[rev-vdW-DF2] CdI2-type silicon disulfide (remark: doubtful: two programs disagree under rev-vdW-DF2): lattice thermal conductivity κ_L along c at 300 K = 2.671 W/(m K)
[DFT-PBEsol] ordered PbS0.5Se0.5 in R-3m (remark: doubtful): lattice thermal conductivity κ_L along c at 300 K = 1.899 W/(m K), average lattice thermal conductivity of the isotopically pure crystal at 300 K = 1.766 W/(m K)
[DFT-r2SCAN] In5As3Sb2 in R3m (remark: doubtful): lattice thermal conductivity κ_L along c at 300 K = 10.16 W/(m K)
[DFT-r2SCAN] BeHgSi2P4 in I-4 (remark: doubtful): lattice thermal conductivity κ_L along c at 300 K = 14.39 W/(m K)
[rVV10] 2H-tin(IV) sulfide in P-3m1 (remark: doubtful: two programs disagree under rVV10): lattice thermal conductivity κ_L along c at 300 K = 2.165 W/(m K) [experiment: SnS2 (P-3m1): thermal conductivity 3.45 W/(m K) (nanostructure, 16 nm, in the basal plane, 295 K, microfabricated thermoelectric measurement platform)]
[DFT-r2SCAN] PbGe5 in P63mc (remark: doubtful; metallic, and in good metals electrons carry most of the heat; the lattice part leaves out scattering by electrons, so may be too high): lattice thermal conductivity κ_L along c at 300 K = 5.087 W/(m K)
[DFT-PBEsol] Ga3Al5As4Bi4 in R3m (remark: doubtful; metallic, and in good metals electrons carry most of the heat; the lattice part leaves out scattering by electrons, so may be too high): lattice thermal conductivity κ_L along c at 300 K = 3.701 W/(m K)
[DFT-r2SCAN] Mg2CdO3 in P-3m1, at 6 GPa (remark: doubtful): lattice thermal conductivity κ_L along c at 300 K = 11.35 W/(m K)
[DFT-r2SCAN] Ga4SnSb2Te in I-42m (remark: doubtful): lattice thermal conductivity κ_L along c at 300 K = 12.80 W/(m K)
[r2SCAN+D3(BJ)] HfS2 (hafnium disulphide) in R-3m (remark: doubtful): lattice thermal conductivity κ_L along c at 300 K = 2.658 W/(m K)
[DFT-PBEsol] AlBN2 in R3m, at 10 GPa (remark: doubtful): lattice thermal conductivity κ_L along c at 300 K = 52.34 W/(m K)
[DFT-PBEsol] LuGe2TaO8 in I-4 (remark: doubtful: two programs disagree under PBEsol): lattice thermal conductivity κ_L along c at 300 K = 5.404 W/(m K)
[DFT-r2SCAN] InGa2As3 in P63mc (remark: doubtful): lattice thermal conductivity κ_L along c at 300 K = 13.93 W/(m K)
[DFT-r2SCAN] Mg3Cd2ZnS6 in P3m1 (remark: doubtful): lattice thermal conductivity κ_L along c at 300 K = 4.164 W/(m K)
[DFT-r2SCAN] ScIn3GaN5 in R3m (remark: doubtful): lattice thermal conductivity κ_L along c at 300 K = 23.05 W/(m K)
[DFT-PBEsol] MgBe2Zn2Se5 in R3m (remark: doubtful): lattice thermal conductivity κ_L along c at 300 K = 6.016 W/(m K)
[DFT-PBEsol] Mg2Zn3S3Te2 in R3m (remark: doubtful): lattice thermal conductivity κ_L along c at 300 K = 2.724 W/(m K)
[DFT-r2SCAN] tetragonal perovskite lead titanium oxide, -2% [100] uniaxial strain (remark: doubtful): lattice thermal conductivity κ_L along c at 300 K = 4.109 W/(m K) [experiment: unstrained PbTiO3 (P4mm): thermal conductivity 2 W/(m K) (single crystal)]
[rVV10] rhombohedral tungsten disulphide (remark: doubtful): lattice thermal conductivity κ_L along c at 300 K = 3.419 W/(m K) [experiment: WS2 (P63/mmc): thermal conductivity 2.9 W/(m K) (along c, 295 K, frequency-domain thermoreflectance)]
[DFT-PBEsol] ferroelectric lithium tantalate: lattice thermal conductivity κ_L along c at 300 K = 7.307 W/(m K) [experiment: thermal conductivity 4.4 W/(m K) (298 K)]
[DFT-PBEsol] ordered Sn0.25Si0.75 in P-4m2 (remark: doubtful): lattice thermal conductivity κ_L along c at 300 K = 39.55 W/(m K)
[DFT-r2SCAN] GaAl3B2As6 in P3m1 (remark: doubtful): lattice thermal conductivity κ_L along c at 300 K = 17.05 W/(m K)
[DFT-r2SCAN] CdGa4Sb4Te in R3m (remark: doubtful): lattice thermal conductivity κ_L along c at 300 K = 5.789 W/(m K)
[DFT-r2SCAN] ordered Zn0.5Cd0.5Se in P3m1, (1,1) superlattice (remark: doubtful: two programs disagree under PBEsol): lattice thermal conductivity κ_L along c at 300 K = 5.967 W/(m K)